First-principles data

## ordered Sn0.1Si0.9 (#119)
PET-OMAD-S (machine-learned potential) results
remark: without LO-TO splitting
maximum zone-center phonon frequency (no LO-TO splitting): 489 1/cm

## CuWN2 (#194)
GGA-PBEsol results
remark: doubtful
density of states within about 0.2 eV of the Fermi energy: 0.624 states/eV per atom

## PbSb2Nb2O9 (#139)
PBE+D3(BJ) results
effective mass of electrons: 0.47 m_e

## TaNbC (#156), +4.5% biaxial (10-10) strain at constant perpendicular cell length
r²SCAN results
remark: doubtful: the k-mesh, or the interpolation on it, may be too coarse
density of states within about 0.2 eV of the Fermi energy: 0.219 states/eV per atom

## marcasite-type NiAs2
PET-OMat-S (machine-learned potential) results
mean atomic volume: 16.6 Å3/atom
measured: volume 16.29 Å³/atom (diffraction)

## ScTe (#194)
PET-MAD-S 1.6 (machine-learned potential) results
mean atomic volume: 25.4 Å3/atom
measured: volume 24.71 Å³/atom (293 K, diffraction)

## SnC (#160), (0001) in-plane biaxial strain of -1.5%
PET-MAD-S 1.6+D3(BJ) (machine-learned potential) results
strain energy E_s: 7.852 meV/atom
average in-plane stress (σ_xx + σ_yy)/2 (tensile > 0): -5.376 GPa

## AlBN2 (#156)
GGA-PBE results
lowest ω_opt(Γ) (< 0 if imaginary): 308.3 1/cm

## Na2ZnHfO4 (#12), +2.4% [010]/[100] shear strain
SevenNet-l3i5+D3(BJ) (machine-learned potential) results
remark: without LO-TO splitting
maximum zone-center phonon frequency (no LO-TO splitting): 603 1/cm

## VTaSe4 (P-6m2), -3% biaxial strain in the (0001) plane
LDA results
calculated band gap: 0.00 eV

## monoclinic GaAlO3 (#12)
GGA-PBEsol results
hole eff. mass (directional harmonic avg.): 4.165 m_e

## Pt3Pd3GeSi2 (Amm2), +1.2% biaxial strain in the (001) plane
GGA-PBEsol results
calculated band gap: 0.00 eV

## HfTa3C4 (#221)
GGA-PBE results
mean atomic volume: 11.5 Å3/atom

## Cd2NbC2 (Imm2), on the lattice of Cd2ReC2
GGA-PBEsol results
avg. NN distance r_NN: 2.164 angstrom
mean bond length between the Nb site and its 4 nearest neighbours: 2.103 angstrom

## Mn7Co (#229)
GGA-PBE results
remark: doubtful
calculated band gap: 0.00 eV

## InGa3O6 (Cm), +1% biaxial strain in the (001) plane
HSE06@PBE results
calculated direct band gap: 3.151 eV
measured: In0.5Ga1.5O3 (alloy, monoclinic beta-Ga2O3 type (dominant), C2/m): band gap 4.55 eV (film)